With r2SCAN meta-GGA, we obtain for wurtzite CdTe (P63mc) an a-axis lattice constant of 4.632 Å, a c of 7.597 Å, a density ρ of 5.647 g/cm3, an avg. NN distance r<sub>NN</sub> of 2.839 Å and an avg. distance from Cd to its 4 NNs of 2.841 Å. When it is measured, a = 4.57, c = 7.47 Å (wurtzite, 298 K) and the density is 5.9 g/cm³ (wurtzite, 300 K).

With r2SCAN+D3(BJ), we obtain for an isolated sheet of Ni<sub>2</sub>SnTe<sub>2</sub> an a-axis lattice constant of 3.788 Å, an avg. NN distance r<sub>NN</sub> of 2.548 Å and a thickness d from the bottommost to the topmost atom of 5.316 Å.

Calculations on LaSO (Cmce, #64) with r2SCAN meta-GGA yield an a-axis lattice constant of 13.25 Å, a lattice parameter b of 5.944 Å, a c of 5.939 Å, a density ρ of 5.308 g/cm3, an avg. NN distance r<sub>NN</sub> of 2.289 Å and a mean nearest-neighbor distance d<sub>NN</sub>(S) of 2.093 Å. When it is measured, a = 13.215, b = 5.943, c = 5.938 Å (diffraction, on the paper's own axes).

With r2SCAN meta-GGA, we obtain for BaNiRuGe<sub>2</sub> (I-4m2, #119) an a-axis lattice constant of 4.061 Å, a c of 12.61 Å, a density ρ of 7.063 g/cm3, an avg. NN distance r<sub>NN</sub> of 2.599 Å and an avg. distance from Ni to its 4 NNs of 2.388 Å.

Calculations on Ti<sub>2</sub>SnP (P6<sub>3</sub>/mmc, #194) with r2SCAN meta-GGA yield an a-axis lattice constant of 3.499 Å, a c of 13.61 Å, a density ρ of 5.647 g/cm3, an avg. NN distance r<sub>NN</sub> of 2.536 Å and an avg. distance from P to its 6 NNs of 2.415 Å.

Calculations on AlSiP (P3m1, #156) with HSE06 hybrid DFT yield an a-axis lattice constant of 3.856 Å, a c of 9.517 Å, a density ρ of 2.331 g/cm3, an avg. NN distance r<sub>NN</sub> of 2.332 Å and an avg. distance from P to its 4 NNs of 2.358 Å.

With r2SCAN+D3(BJ), we obtain for 3R-TaSe2 (R3m) an a-axis lattice constant of 3.450 Å, a c of 19.30 Å, a density ρ of 8.486 g/cm3, an avg. NN distance r<sub>NN</sub> of 2.593 Å and an avg. distance from Se to its 3 NNs of 2.593 Å. In experiments on it, a = 3.428 Å (3R) and the density is 8.6 g/cm³ (3R).

Calculations on PbZnSbF (P4/nmm, #129) with r2SCAN meta-GGA yield an a-axis lattice constant of 4.235 Å, a c of 9.718 Å, a density ρ of 7.876 g/cm3, an avg. NN distance r<sub>NN</sub> of 2.650 Å and an avg. distance from Pb to its 4 NNs of 2.562 Å.

With r2SCAN+D3(BJ), we obtain for an isolated sheet of TaS<sub>2</sub> (bilayer, one layer rotated by 180°, S directly above Ta) an a-axis lattice constant of 3.325 Å, an avg. NN distance r<sub>NN</sub> of 2.468 Å, a thickness d from the bottommost to the topmost atom of 9.264 Å and a distance between the centres of the two layers of 6.158 Å.

With r2SCAN meta-GGA, we obtain for Zr<sub>3</sub>Au<sub>2</sub>In (P4/mmm, #123) an a-axis lattice constant of 3.142 Å, a c of 12.37 Å, a density ρ of 10.64 g/cm3, an avg. NN distance r<sub>NN</sub> of 3.000 Å and an avg. distance from Au to its 12 NNs of 3.032 Å.

Calculations on HgSbAs (R3m, #160) with DFT (PBEsol) yield an a-axis lattice constant of 3.891 Å, a c of 17.89 Å, a density ρ of 8.440 g/cm3, an avg. NN distance r<sub>NN</sub> of 2.834 Å and an avg. distance from Sb to its 3 NNs of 2.727 Å.

Calculations on LaPtGaN (P4/nmm, #129) with r2SCAN meta-GGA yield an a-axis lattice constant of 3.972 Å, a c of 8.949 Å, a density ρ of 9.824 g/cm3, an avg. NN distance r<sub>NN</sub> of 2.173 Å and an avg. distance from Pt to its 8 NNs of 2.647 Å.

Calculations on TiFe4Zn (F-43m) with DFT (PBEsol) (remark: doubtful) yield an a-axis lattice constant of 6.586 Å, a density ρ of 7.826 g/cm3, an avg. NN distance r<sub>NN</sub> of 2.452 Å and an avg. distance from Ti to its 16 NNs of 2.762 Å.

Calculations on Au<sub>2</sub>Al (Pnma, #62) with r2SCAN meta-GGA yield an a-axis lattice constant of 6.845 Å, a lattice parameter b of 3.238 Å, a c of 8.925 Å, a density ρ of 14.13 g/cm3, an avg. NN distance r<sub>NN</sub> of 2.649 Å and an avg. distance from Al to its 9 NNs of 2.743 Å.

With r2SCAN meta-GGA, we obtain for Ga<sub>2</sub>Al<sub>2</sub>P<sub>3</sub>Sb (P3m1, #156) an a-axis lattice constant of 3.968 Å, a c of 13.12 Å, a density ρ of 3.787 g/cm3, an avg. NN distance r<sub>NN</sub> of 2.400 Å and an avg. distance from Al to its 4 NNs of 2.435 Å.

With HSE06+D3, we obtain for an isolated sheet of SiS<sub>2</sub> (180°-twisted bilayer with S directly above non-interfacial S) an a-axis lattice constant of 3.258 Å, an avg. NN distance r<sub>NN</sub> of 2.289 Å, a thickness d from the bottommost to the topmost atom of 8.644 Å and a distance between the centres of the two layers of 6.036 Å.